DFT-r2SCAN run on CoO2Pd delafossite, Si_{O} defect, 1 out of 14 finished: density of states N(E) averaged over approximately EF ± 0.4 eV = 0.251 states/eV per atom, spin polarization near the Fermi level = 15.85 %, total magnetic moment per cell = 2.123 Bohr magnetons, maximum atom-resolved spin moment = 0.580 Bohr magnetons
DFT (LDA) run on AgInNi2 (space group P-6m2), Cu_{Ag} defect (site 2 of 3), 1 out of 9 finished: density of states N(E) averaged over approximately EF ± 0.4 eV = 0.981 states/eV per atom
PET-OMAD-S+D3(BJ) (machine-learned potential) run on Sc2BiSbTe6 (space group Cm) finished: lowest ω_opt(Γ) (< 0 if imaginary) = 38.76 1/cm
MACE-MPA-0 (machine-learned potential) run on AgBiSr (space group P6_3mc) finished: mean atomic volume = 30.0 A^3/atom; vs experiment: AgBiSr (P63/mmc): volume 29.10 Å³/atom (diffraction)
PET-OMat-S (machine-learned potential) run on Ga2PdSiSr (space group C2) finished: modulus of rigidity (Hill average) = 29.38 GPa, Young's modulus (Voigt–Reuss–Hill average) = 76.84 GPa, Voigt-Reuss-Hill Poisson ratio ν_VRH = 0.308, speed of sound (longitudinal, polycrystalline) = 4.192 km/s, shear sound speed (polycrystalline) = 2.210 km/s, Debye temperature (elastic) = 271.2 K
DFT-HSE06 run on Sr2SnO4 (space group Fddd) finished: theoretical E_gap = 4.10 eV; vs experiment: Sr2SnO4 (Cmce): optical gap 4.6 eV (roughly, at an unstated temperature, by optical absorption)
DFT-r2SCAN run on Hf2Ta4C5 (space group C2/m), N substituting for C (next to 6 Hf), 1 in 15 finished: lattice parameter a = 5.983 Å, lattice parameter b = 3.453 Å, cell parameter along the c axis = 14.22 Å, average distance from the impurity site to the 6 nearest atoms = 2.349 Å, change in cell volume per atom = -0.507 %
DFT-HSE06 run on GaAlNAs (space group Pmn21) finished: density of states N(E) averaged over approximately EF ± 0.2 eV = 0.053 states/eV per atom